DFT results

According to PET-MAD-S 1.6 (machine-learned potential), spinel LiTi$_2$O$_4$ (+1.5% (001) biaxial strain) has a volume per atom of 10.6 Å3/atom. Experiment gives unstrained LiTi2O4 (Fd-3m) a volume of 10.55 Å³/atom (diffraction).
At the DFT-PBEsol level, L12-ordered Fe$_3$Pd (FM) shows a volume per atom of 12.3 Å3/atom. In the lab, Fe3Pd (Pm-3m) shows a volume of 13.91 Å³/atom (diffraction).
At the PBE+D3(BJ) level, HfSnS4 in P2/m (+3% biaxial strain in the (100) plane) shows a volume per atom of 23.0 Å3/atom.
At the SCAN level, TlCl in Cmcm shows a volume per atom of 30.3 Å3/atom. In experiments on TlCl (Pm-3m), the volume is 29.68 Å³/atom (diffraction).
According to revPBE+D3(BJ), Zn$_3$SSe$_2$ in #119 has a volume per atom of 21.9 Å3/atom.
According to DFT-PBE, GdMnO$_3$ in #167 (remark: not the ground state) has a volume per atom of 11.6 Å3/atom. Experimentally, GdMnO3 (Pnma) has a volume of 11.59 Å³/atom (diffraction).
At the MACE-MPA-0 (machine-learned potential) level, MgAl$_2$HfO$_6$ in #123 shows a volume per atom of 9.7 Å3/atom.
At the DFT-r2SCAN level, Ti3VC2N2 in R3m (-3% biaxial strain in the (0001) plane) shows a volume per atom of 9.2 Å3/atom.
According to PBE+D3, SrMg2CO in P3m1 (-2.4% biaxial strain in the (10-10) plane) has a volume per atom of 15.2 Å3/atom.
At the PET-MAD-S 1.6 (machine-learned potential) level, GaAl$_3$O$_6$ in #8 shows a volume per atom of 9.6 Å3/atom.
According to DFT-PBEsol, ScYN$_2$ in #141 has a volume per atom of 12.8 Å3/atom.
According to PET-MAD-S 1.6 (machine-learned potential), PtCu3 in Pm-3m has a volume per atom of 12.5 Å3/atom.
At the DFT-PBEsol level, SiZr$_2$GeO$_8$ in #25 shows a volume per atom of 10.4 Å3/atom.
According to SevenNet-l3i5 (machine-learned potential), ScLaBiFeO6 in R3 (-0.75% uniaxial strain along [0001]) (remark: not the ground state) has a volume per atom of 13.2 Å3/atom.
According to DFT-PBEsol, Ag$_6$CSe in #187 (pressure: 12 GPa) has a volume per atom of 15.4 Å3/atom.
According to DFT-PBE, Ga$_4$Al$_4$N$_5$P$_3$ in #6 ([001] axis strained uniaxially by -2.25%) has a volume per atom of 14.2 Å3/atom.